First-principles data

According to PBEsol, Nb2S in P4/nmm has a net magnetic moment μ of 0.00 Bohr magnetons per atom. At the r2SCAN+D4 level, LaBiOS2 in C2/m shows a mean atomic volume of 22.9 Å³ per atom. According to r2SCAN+rVV10, Sr9In2As6Te3 in C2/m, #12 has a calculated density of 4.74 g/cm³, a decomposition energy (negative if stable) of 64 meV atom⁻¹ and a cohesive energy per atom of 3.82 eV atom⁻¹. At the learned potential, on a structure that it relaxed and DFT didn't level, the (010) surface of Ni5Ga2N in Cmmm (slab: large) shows a COOH adsorption energy E_ads by machine-learned force field (MLFF-optimised geometry, not re-optimised with DFT) of -0.47 eV, a HCOO adsorption energy E_ads by machine-learned force field (MLFF-optimised geometry, not re-optimised with DFT) of -0.56 eV and a ΔΔE_ads(COOH − HCOO) (relaxed and evaluated with the same ML potential, not DFT-relaxed) of 0.10 eV. At the HSE06 level, ordered Sn0.5Ge0.5F2 in P21, #4 shows a calculated smallest direct band-gap energy Eg,dir of 5.17 eV and a calculated band-gap energy (incl. SOC) of 4.60 eV. According to r2SCAN+rVV10, the Ga6Te5Se (110) surface in Cmc21, #36 has a surface energy γ of 0.71 J m-2. At the r2SCAN+rVV10 level, a (001)-oriented surface of tungsten gallium silicide (W3Ga2Si4) in I4/mmm, #139 shows a surface energy γ of 1.70 J m-2. According to r2SCAN, a (010)-oriented surface of hafnium zinc aluminum germanide (HfZnAlGe) in Pmmm, #47 has a surface energy γ of 1.09 J m-2. According to r2SCAN+rVV10, SrGaSbO in Pnma, #62 has a heat of formation of -1.61 eV atom⁻¹. At the r2SCAN+rVV10 level, the (120) surface of Ba4Sb2Te in Cc shows a surface energy γ of 0.64 J m-2. At the r2SCAN+rVV10 level, CrGeO5 in P4/n, #85 shows a calculated density of 4.28 g/cm³, a decomposition energy (negative if stable) of 194 meV atom⁻¹ and a cohesive energy per atom of 4.74 eV atom⁻¹. At the r2SCANh level, I-copper tungsten sulfide shows a calculated bandgap energy of 2.37 eV. As measured, it has an optical gap of 2.1 eV (roughly, at an unstated temperature, by diffuse reflectance, on a powder). According to RPBE, a (100)-oriented surface of CaCr2O4 (calcium chromite) in Pnma, #62 has a DFT-RPBE adsorption energy Ead of molecularly adsorbed CO2 of -0.59 eV. At the r2SCAN level, titanium copper oxide (Ti2Cu12O) in P-3, #147 shows a shear modulus μ of 39 GPa and a Young's modulus of elasticity of 110 GPa. According to r2SCAN, Ba2In2O5 (barium indate) in Pbam, #55 has a calculated smallest direct band-gap energy Eg,dir of 1.71 eV. Experimentally, Ba2In2O5 (Ima2) has an optical gap of 2.94 eV (at an unstated temperature, by diffuse reflectance spectroscopy, on a polycrystal). According to HSE06, B3CN3 in Cc has a calculated smallest direct band-gap energy Eg,dir of 1.83 eV.